Task: estimate the r²SCAN result for monoclinic technetium dioxide.
Answer: maximum on-site magnetic moment 1.18 Bohr magnetons, μ<sub>0M</sub> 0.00 T and energy advantage of parallel spin alignment over the best alternative arrangement -119 meV per magnetic atom

Q: What does r2SCAN+rVV10 give for orthorhombic Cs<sub>2</sub>AgF<sub>4</sub> (Cmce) (remark: the magnetic order is undecided)?
A: The maximum on-site magnetic moment is 0.56 Bohr magnetons, the μ<sub>0M</sub> is 0.08 T and the energy advantage of parallel spin alignment over the best alternative arrangement is 0.0 meV per magnetic atom.
Measurements on it find a saturation moment per atom of 0.1286 μB (saturation magnetization).

Task: estimate the GGA-PBE result for tetragonal CrPd<sub>7</sub>C (I4mm).
Answer: maximum on-site magnetic moment 2.82 Bohr magnetons, μ<sub>0M</sub> 0.35 T, abs(P(E<sub>F</sub>)) 29 % and energy advantage of parallel spin alignment over the best alternative arrangement 31 meV per magnetic atom

Q: What does GGA-PBE give for rhombohedral Nb<sub>3</sub>VO<sub>6</sub> (R-3)?
A: The maximum on-site magnetic moment is 0.95 Bohr magnetons, the μ<sub>0M</sub> is 0.09 T, the abs(P(E<sub>F</sub>)) is 97 % and the energy advantage of parallel spin alignment over the best alternative arrangement is 18 meV per magnetic atom.

Task: estimate the r2SCAN+U result for double perovskite strontium iron tungstate.
Answer: maximum on-site magnetic moment 3.45 Bohr magnetons, μ<sub>0M</sub> 0.00 T and energy advantage of parallel spin alignment over the best alternative arrangement -8 meV per magnetic atom
In experiments on it, the ordered moment is 3.86 μB (for Fe, 10 K, neutron powder diffraction).

Q: What does r²SCAN give for orthorhombic CaNpF<sub>6</sub> (Pmn2<sub>1</sub>) (remark: the magnetic order is undecided)?
A: The maximum on-site magnetic moment is 2.60 Bohr magnetons, the μ<sub>0M</sub> is 0.34 T and the energy advantage of parallel spin alignment over the best alternative arrangement is 0.0 meV per magnetic atom.

Q: What does r²SCAN give for Th2PaO6 (I4/mmm) (remark: the magnetic order is undecided)?
A: The maximum on-site magnetic moment is 0.76 Bohr magnetons, the μ<sub>0M</sub> is 0.09 T, the abs(P(E<sub>F</sub>)) is 100 % and the energy advantage of parallel spin alignment over the best alternative arrangement is 0.0 meV per magnetic atom.

Task: estimate the GGA-PBE result for tetragonal Cr<sub>2</sub>SiO<sub>6</sub> (P4<sub>2</sub>/mnm).
Answer: maximum on-site magnetic moment 1.63 Bohr magnetons, μ<sub>0M</sub> 0.00 T, abs(P(E<sub>F</sub>)) 0.0 % and energy advantage of parallel spin alignment over the best alternative arrangement -15 meV per magnetic atom

Task: estimate the r²SCAN result for monoclinic KMn<sub>2</sub>FeS<sub>4</sub> (P2/c).
Answer: maximum on-site magnetic moment 3.88 Bohr magnetons, μ<sub>0M</sub> 0.00 T and energy advantage of parallel spin alignment over the best alternative arrangement -471 meV per magnetic atom

Task: estimate the r2SCAN+U result for monoclinic iron carbonate (FeCO<sub>3</sub>) (C2/c).
Answer: maximum on-site magnetic moment 3.50 Bohr magnetons, μ<sub>0M</sub> 0.00 T and energy advantage of parallel spin alignment over the best alternative arrangement -7 meV per magnetic atom
In the lab, FeCO3 (calcite type, R-3c) shows an ordered moment of 5 μB (for Fe, neutron diffraction).

Q: What does r2SCAN+U give for Sr2VWO6 (P21/c)?
A: The maximum on-site magnetic moment is 1.50 Bohr magnetons, the μ<sub>0M</sub> is 0.00 T and the energy advantage of parallel spin alignment over the best alternative arrangement is -73 meV per magnetic atom.

Q: What does r²SCAN give for NiBrCl (Pmn21)?
A: The maximum on-site magnetic moment is 1.53 Bohr magnetons, the μ<sub>0M</sub> is 0.00 T and the energy advantage of parallel spin alignment over the best alternative arrangement is -78 meV per magnetic atom.

Task: estimate the r²SCAN result for BiCoO3 (R3).
Answer: maximum on-site magnetic moment 2.72 Bohr magnetons, μ<sub>0M</sub> 0.40 T and energy advantage of parallel spin alignment over the best alternative arrangement 12 meV per magnetic atom
As measured, BiCoO3 (tetragonal, P4mm) has an ordered moment of 2.93 μB (for Co, 300 K).

Q: What does r²SCAN give for monoclinic MnV<sub>4</sub>N<sub>5</sub> (C2)?
A: The maximum on-site magnetic moment is 2.48 Bohr magnetons, the μ<sub>0M</sub> is 0.24 T, the abs(P(E<sub>F</sub>)) is 39 % and the energy advantage of parallel spin alignment over the best alternative arrangement is 70.4 meV per magnetic atom.

Q: What does r2SCAN+U+rVV10 give for monoclinic Co<sub>2</sub>CrBr<sub>6</sub> (Pc) (remark: the magnetic order is undecided)?
A: The maximum on-site magnetic moment is 3.54 Bohr magnetons, the μ<sub>0M</sub> is 0.11 T and the energy advantage of parallel spin alignment over the best alternative arrangement is -19 meV per magnetic atom.

Q: What does r2SCAN+rVV10 give for tetragonal CsNaMn<sub>2</sub>As<sub>2</sub> (P4/nmm)?
A: The maximum on-site magnetic moment is 4.09 Bohr magnetons, the μ<sub>0M</sub> is 0.00 T and the energy advantage of parallel spin alignment over the best alternative arrangement is -391 meV per magnetic atom.

Q: What does r2SCAN+U+rVV10 give for Cs2AgCrCl6 (Fm-3m)?
A: The maximum on-site magnetic moment is 2.80 Bohr magnetons, the μ<sub>0M</sub> is 0.00 T and the energy advantage of parallel spin alignment over the best alternative arrangement is -5 meV per magnetic atom.

Q: What does r²SCAN give for orthorhombic CsFePdF<sub>6</sub> (Imma)?
A: The maximum on-site magnetic moment is 3.97 Bohr magnetons and the μ<sub>0M</sub> is 0.23 T.

Q: What does r²SCAN give for Zr10Co10Ga10H9 (P-4)?
A: The maximum on-site magnetic moment is 1.18 Bohr magnetons, the μ<sub>0M</sub> is 0.00 T and the abs(P(E<sub>F</sub>)) is 3 %.

Q: What does r2SCAN+rVV10 give for monoclinic Ba<sub>2</sub>CoAs<sub>2</sub> (C2/m)?
A: The maximum on-site magnetic moment is 2.07 Bohr magnetons, the μ<sub>0M</sub> is 0.00 T and the energy advantage of parallel spin alignment over the best alternative arrangement is -38 meV per magnetic atom.

Q: What does r2SCAN+U give for tetragonal Rb<sub>3</sub>U<sub>4</sub>O<sub>12</sub> (P4mm)?
A: The maximum on-site magnetic moment is 0.94 Bohr magnetons, the μ<sub>0M</sub> is 0.00 T and the energy advantage of parallel spin alignment over the best alternative arrangement is -14 meV per magnetic atom.

Q: What does GGA-PBE give for α-manganese(II,III) oxide?
A: The maximum on-site magnetic moment is 3.74 Bohr magnetons, the μ<sub>0M</sub> is 0.00 T and the energy advantage of parallel spin alignment over the best alternative arrangement is -149 meV per magnetic atom.
Measurements on it find an ordered moment of 4.34 μB (hausmannite, for Mn, 4.7 K, tetrahedral A site) and a saturation magnetisation of 0.274 T (body-centred tetragonal, 0 K).

Task: estimate the r2SCAN+U+rVV10 result for alpha-molybdenum tetrachloride.
Answer: maximum on-site magnetic moment 1.43 Bohr magnetons, μ<sub>0M</sub> 0.00 T and energy advantage of parallel spin alignment over the best alternative arrangement -2 meV per magnetic atom

Q: What does r²SCAN give for tetragonal MnTiN<sub>2</sub> (P4/mmm)?
A: The maximum on-site magnetic moment is 3.32 Bohr magnetons, the μ<sub>0M</sub> is 0.00 T, the abs(P(E<sub>F</sub>)) is 0.0 % and the energy advantage of parallel spin alignment over the best alternative arrangement is -39 meV per magnetic atom.